Computed values

* TiSnS4 (P-3m1), +0.8% biaxial strain in the (0001) plane: PBE+D3(BJ) volume 20.6 Å³ per atom
* ordered Hf0.25Zr0.75O2 (No. 12): DFT (PBEsol) volume 12.6 Å³ per atom
* CoW2AsP2 (No. 12): DFT (PBE) volume 14.6 Å³ per atom
* ZrHfCN (No. 156), +2.4% strain applied along the [1-100] axis: PET-OMat-S (machine-learned potential) volume 12.6 Å³ per atom
* Bi-IV (Cmce), +1.5% biaxial strain in the (100) plane: DFT (PBEsol) volume 31.2 Å³ per atom [experiment: unstrained Bi (R-3m): volume 35.07 Å³/atom (78 K, diffraction)]
* ScZn4 (I4/mmm): DFT-LDA volume 14.7 Å³ per atom
* Sn2Sc2Ca (No. 99): DFT (PBE) volume 35.5 Å³ per atom
* In2Ti4CN (No. 164), +1.5% strain applied along the [11-20] axis: DFT (PBEsol) volume 14.5 Å³ per atom
* ordered Cd0.5Zn0.5O (No. 115), ε_biax = +0.5% in the (100) plane: DFT (PBEsol) volume 13.9 Å³ per atom
* SrPbSn2O6 (I-42m): SevenNet-0 (machine-learned potential) volume 13.9 Å³ per atom
* Ta2MgBaN4 (No. 119): DFT (PBE) volume 13.5 Å³ per atom
* ordered In0.5Ga0.5S (No. 187): DFT-LDA volume 22.8 Å³ per atom
* ordered PtGe0.25Si0.75 (No. 6): PET-OMat-S (machine-learned potential) volume 15.7 Å³ per atom
* ordered Sn0.5Ge0.5 (No. 194): r2SCAN meta-GGA volume 24.2 Å³ per atom
* Ag3As (Pmm2), +2% biaxial strain in the (001) plane: PET-MAD-S 1.6 (machine-learned potential) volume 18.0 Å³ per atom
* SnGaNi (No. 107): DFT (PBEsol) volume 17.0 Å³ per atom